1. Sr2ZrNbO6 (P4/mmm): SevenNet-0 (machine-learned potential) volume 14.3 Å³ per atom
2. VCo2NiSi2 (P21/m), +0.5% uniaxial strain along [001]: PET-OMat-S (machine-learned potential) volume 11.6 Å³ per atom
3. S4TaW (P-6m2, #187), -1% biaxial strain in the (0001) plane: PBE+D3(BJ) volume 17.8 Å³ per atom
4. AgCl6Li5 (C2/m, #12), +1% biaxial strain in the (010) plane: PET-OMAD-S+D3(BJ) (machine-learned potential) volume 16.4 Å³ per atom
5. AuCr4InSe8 (F-43m, #216): MACE-MPA-0 (machine-learned potential) volume 22.6 Å³ per atom
6. HfRe2 (P63/mmc, #194): r²SCAN volume 17.0 Å³ per atom
7. Hf3TiW8 (R3m, #160), +0.8% uniaxial strain along [0001]: PBEsol volume 17.8 Å³ per atom
8. thortveitite (O7Sc2Si2), -2% biaxial strain in the (001) plane: PET-OMAD-S (machine-learned potential) volume 11.3 Å³ per atom; vs measured: unstrained O7Sc2Si2 (C2/m): volume = 11.47 Å³/atom (diffraction)
9. BNO4 (I-4): WC volume 8.0 Å³ per atom
10. Co2HfSi2 (I4/mmm, #139): PET-OMAD-S (machine-learned potential) volume 13.0 Å³ per atom
11. rock salt NZr (Fm-3m, #225): LDA volume 11.6 Å³ per atom; vs measured: volume = 11.99 Å³/atom (diffraction)
12. O4TeZn (F-43m, #216): PBEsol volume 26.3 Å³ per atom
13. GaInSb2 (P3m1, #156): PBE volume 33.3 Å³ per atom
14. Al2AsP (R3m, #160): PBE volume 22.2 Å³ per atom
15. BiGaIn2Sb2 (Imm2, #44), -1.5% uniaxial strain along [001]: PBEsol volume 33.5 Å³ per atom
16. K2O6IBr (Cm): PBEsol volume 16.9 Å³ per atom
17. CoO2Zn (P3m1, #156), spins ferromagnetic: r²SCAN volume 11.8 Å³ per atom
18. NiO (R-3m, #166): LDA volume 8.4 Å³ per atom; vs measured: NiO (Fm-3m): volume = 9.12 Å³/atom (diffraction)
19. SnGePb6 (P-42m): PET-MAD-S 1.6 (machine-learned potential) volume 38.2 Å³ per atom
20. Ge4Si3Sn (Pmm2, #25), +2% biaxial strain in the (001) plane: GFN1-xTB (tight binding) volume 24.5 Å³ per atom
21. AlBa2O6Ta (P4/mmm, #123): PBEsol volume 12.8 Å³ per atom
22. Pb3CdTe4 (P4/mmm): MACE-MPA-0 (machine-learned potential) volume 33.9 Å³ per atom
23. AsGa2In2Sb3 (Pm, #6): LDA volume 29.2 Å³ per atom
24. AsCd6P3 (R-3m, #166): PBEsol volume 23.8 Å³ per atom